Lu2YAl3 (P-3m1) by r2SCAN meta-GGA => bulk modulus B_0 70 GPa
TaCoSi (Pnma), no spin by r2SCAN meta-GGA => bulk modulus B_0 253 GPa
Bi8B27O36F9 (P1) by r2SCAN+rVV10 => bulk modulus B_0 39 GPa
P2O5 (phosphorus pentoxide) (P21) by r2SCAN+rVV10 => bulk modulus B_0 31 GPa; vs experimental value: P2O5 (amorphous): bulk modulus 25.3 GPa
V7O3 (C2/m), no spin by r2SCAN meta-GGA => bulk modulus B_0 243 GPa
CrOs (Pm-3m) by r2SCAN meta-GGA => bulk modulus B_0 265 GPa
GdSbO4 (I41/a) by r2SCAN+rVV10 => bulk modulus B_0 144 GPa
Rb3HgBr5 (I4/mcm) by r2SCAN+rVV10 => bulk modulus B_0 14 GPa
RbC6F (P3m1) by r2SCAN+rVV10 => bulk modulus B_0 90 GPa
V2W3C5 (P-6m2) by r2SCAN meta-GGA => bulk modulus B_0 354 GPa
Ti5Be2B4 (P-4m2) by r2SCAN meta-GGA => bulk modulus B_0 172 GPa
alpha-cristobalite silica (P41212) by r2SCAN meta-GGA => bulk modulus B_0 15 GPa; vs experimental value: bulk modulus 16.4 GPa (Hill average of Brillouin-scattering elastic constants)
Y3Ni2 (Cmmm) by r2SCAN meta-GGA => bulk modulus B_0 65 GPa
orthorhombic perovskite YGaO3, spin-paired calculation by r2SCAN meta-GGA => bulk modulus B_0 201 GPa
TiTaVB6 (P-6m2) by r2SCAN meta-GGA => bulk modulus B_0 290 GPa
LiY2CuGe2 (P-6m2) by r2SCAN meta-GGA => bulk modulus B_0 81 GPa
TbHf3Ni4 (Pmm2) by r2SCAN meta-GGA => bulk modulus B_0 128 GPa
La3Ni2B14 (I4/mmm) by r2SCAN meta-GGA => bulk modulus B_0 175 GPa
HgAu2SnSe4 (I222) by r2SCAN+rVV10 => bulk modulus B_0 25 GPa
Lu7Ni2Te2 (Imm2) by r2SCAN meta-GGA => bulk modulus B_0 69 GPa
YCu3Al4O12 (P-1) by r2SCAN meta-GGA => bulk modulus B_0 227 GPa
cubic Laves phase ZrIr2 by r2SCAN meta-GGA => bulk modulus B_0 266 GPa
Bi2B2O3Te3 (P-1) by r2SCAN+rVV10 => bulk modulus B_0 34 GPa
Li2Ir3B2 (Pbam) by DFT (PBE) => bulk modulus B_0 191 GPa